Computed values

H8CdCuO4Cl4 [P-1, triclinic]
functional: PBEsol
calculated widest gap near the Fermi level: 2.205 eV
calculated gap between filled and empty levels: 0.731 eV

MnVP2O8F2 [P-1, triclinic], neutral manganese-on-phosphorus antisite defect, 28-atom cell
functional: HISS
calculated widest gap near the Fermi level: 2.882 eV
calculated gap between filled and empty levels: 2.882 eV
net spin moment of the cell: 10 μB
largest spin moment on one atom: 3.516 μB

mullite-type Bi2Al4O9
functional: DD-r²SCANH
calculated widest gap near the Fermi level: 5.138 eV
calculated gap between filled and empty levels: 5.138 eV

HfSn4S2Se8 [P3m1]
functional: DD-r²SCANH
calculated widest gap near the Fermi level: 1.343 eV
calculated gap between filled and empty levels: 1.343 eV

monoclinic HfO2 [P21/c]
functional: LDA
calculated widest gap near the Fermi level: 3.866 eV
calculated gap between filled and empty levels: 3.866 eV
measured: band gap = 5.7 eV (monoclinic)

barium hafnium sulfide [R-3c, rhombohedral]
functional: HSE06
calculated widest gap near the Fermi level: 1.983 eV
calculated gap between filled and empty levels: 1.983 eV

rock-salt GaN [Fm-3m]
functional: HSE06
calculated widest gap near the Fermi level: 1.938 eV
calculated gap between filled and empty levels: 1.938 eV
measured: GaN (P63mc): band gap = 3.39 eV (300 K)

In2Al5P2As5 [Cm, monoclinic]
functional: LDA
calculated widest gap near the Fermi level: 0.983 eV
calculated gap between filled and empty levels: 0.983 eV

CaCrF5 [C2/m, monoclinic], manganese at the chromium position (site 1 of 2), 1 in 4
functional: HSE06
calculated widest gap near the Fermi level: 3.691 eV
calculated gap between filled and empty levels: 3.691 eV
net spin moment of the cell: 1 μB
largest spin moment on one atom: 3.759 μB

ScAgPtO4 [Imma, orthorhombic], neutral vacancy on the silver sublattice, 28-atom cell
functional: AM05
calculated widest gap near the Fermi level: 0.973 eV
calculated gap between filled and empty levels: 0.000 eV

BiSb3Se4Te2 [P1], P substituting for Sb (site 2 of 3), 1 in 9
functional: DD-RSH-CAM
calculated widest gap near the Fermi level: 0.841 eV
calculated gap between filled and empty levels: 0.841 eV

silver indium selenide [R-3m, rhombohedral]
functional: HSE06
calculated widest gap near the Fermi level: 0.348 eV
calculated gap between filled and empty levels: 0.348 eV
measured: AgInSe2 (I-42d): band gap = 1.22 eV (single crystal, 295 K, optical absorption edge)

Ga4Al4P7As [Cm], C substituting for P (site 6 of 7), 1 in 21
functional: LDA
calculated widest gap near the Fermi level: 1.316 eV
calculated gap between filled and empty levels: 0.000 eV

magnesium orthogermanate [Fd-3m, cubic]
functional: DD-RSH-CAM
calculated widest gap near the Fermi level: 7.366 eV
calculated gap between filled and empty levels: 7.366 eV
measured: Mg2GeO4 (spinel, Fd-3m): optical gap = 5.1 eV (film, spectroscopic ellipsometry)

GeSb4S7 [P21/m, monoclinic], lead at the germanium position, 1 in 4
functional: revM06
calculated widest gap near the Fermi level: 2.956 eV
calculated gap between filled and empty levels: 2.956 eV

GeSi5 [P63mc], neutral Ge-on-Si antisite (site 2 of 5), 48-atom cell
functional: HSE06
calculated widest gap near the Fermi level: 0.933 eV
calculated gap between filled and empty levels: 0.933 eV